Simulation summary

[r2SCAN] Y6In2O in Fm-3m: B_0 = 65 GPa
[rVV10] Zn4Pt5Fe in P4/mmm: orbital moment m_orb of the most strongly magnetic element = 0.085 Bohr magnetons, Poisson's ratio (Voigt–Reuss–Hill average) = 0.337, longitudinal acoustic velocity (polycrystalline average) = 4.195 km s⁻¹, polycrystalline shear wave velocity = 2.082 km s⁻¹, elastic Debye temperature θ_D = 283.1 K
[rev-vdW-DF2] GaAgP2Se6 in P-31c, -1% (0001) biaxial strain: cell volume per atom = 23 Å^3/atom [experiment: unstrained GaAgP2Se6 (P-31c): volume = 23.44 Å³/atom (diffraction)]
[HISS] YI3 (yttrium triiodide) in P63/m: calculated electronic band gap = 3.6 eV
[r2SCAN] PdF3 (palladium(II) hexafluoropalladate(IV)) in R-3c, +2.4% (10-10) biaxial strain: density of states within about 0.2 eV of the Fermi energy = 0.559 states/eV per atom, energy relative to the unstrained structure = 2.798 meV/atom, average in-plane stress (tensile positive) = 1.887 GPa
[HSE06] K2MoOCl5 (potassium pentachlorooxomolybdate(V)) in I4mm: density = 2.518 g/cc, average nearest-neighbor distance ⟨d_NN⟩ = 2.482 Å, lattice constant a = 7.106 Å, unit-cell edge length c = 9.597 Å, average K-site bond length (12 nearest neighbors) = 3.509 Å
[DSH] rhombohedral perovskite potassium metaniobate: calculated electronic band gap = 4.9 eV
[r2SCAN] Ru2Cu3PtAl6 in P4/mmm: cell volume per atom = 13 Å^3/atom
[PET-MAD-S 1.6 (machine-learned potential)] Ga4In3BSb8 in P3m1, uniaxial strain ε = +2.4% along [11-20]: cell volume per atom = 30 Å^3/atom
[r2SCAN] Al4Ni2PtCo in I4mm (remark: without LO-TO splitting): highest phonon wavenumber at q = 0 (without LO–TO splitting) = 370 cm-1
[PBEsol] LiGaTe2 (lithium gallium ditelluride) in I4/mcm (remark: without LO-TO splitting): highest phonon wavenumber at q = 0 (without LO–TO splitting) = 232 cm-1 [experiment: LiGaTe2 (I-42d): highest zone-centre phonon = 340 cm⁻¹ (Raman and infrared spectra)]
[SevenNet-0 (machine-learned potential)] AgNaTa2O6 in Amm2: cell volume per atom = 13 Å^3/atom
[v2-sregTM] CsCl-type RuTi, +1.5% axial strain along [111] at fixed cross-section: density of states within about 0.2 eV of the Fermi energy = 0.244 states/eV per atom, Fermi velocity averaged over the Fermi surface = 7.040 10⁵ m/s
[vdW-DF-cx] hexagonal barium titanium selenide, uniaxial strain ε = -2% along [0001] (remark: doubtful): density of states within about 0.2 eV of the Fermi energy = 0.405 states/eV per atom
[HSE06] AgScBaSe3 in P21/m, (001) plane strained biaxially by +1.6%, remaining dimensions unchanged: calculated electronic band gap = 1.6 eV
[HSEsol] AlMo5 in Cmmm, +1.5% biaxial strain in the (010) plane, other dimensions held: calculated electronic band gap = 0.0 eV
[PET-OMat-S (machine-learned potential)] Cu2ZnSiSSe3 in Cm: lowest ω_opt(Γ) (< 0 if imaginary) = 63.53 cm-1
[HSE06] CdBe2S2Se in R3m: calculated electronic band gap = 2.0 eV
[HSE06] Mg2SnO4 (magnesium orthostannate) in C2/m: cell volume per atom = 12 Å^3/atom
[rev-vdW-DF2] Nb2Re2S5Te3 in P3m1: density of states within about 0.4 eV of the Fermi energy = 0.740 states/eV per atom
[r2SCAN+D3(BJ)] C23H11F5Se2S2 in P-1: lowest ω_opt(Γ) (< 0 if imaginary) = 35.30 cm-1
[LDA] ZnCoRhTi in F-43m: density of states within about 0.2 eV of the Fermi energy = 0.210 states/eV per atom, Fermi velocity averaged over the Fermi surface = 3.678 10⁵ m/s
[PBEsol] TiO2 (titanium(IV) oxide) in P41212: density = 1.827 g/cc, average nearest-neighbor distance ⟨d_NN⟩ = 1.806 Å, lattice constant a = 5.900 Å, unit-cell edge length c = 8.343 Å, average Ti-site bond length (4 nearest neighbors) = 1.807 Å [experiment: TiO2 (rutile, P42/mnm): density = 4.2 g/cm³ (specific gravity)]
[vdW-DF-cx] B2Al3N3P2 in R3m: density of states within about 0.2 eV of the Fermi energy = 0.111 states/eV per atom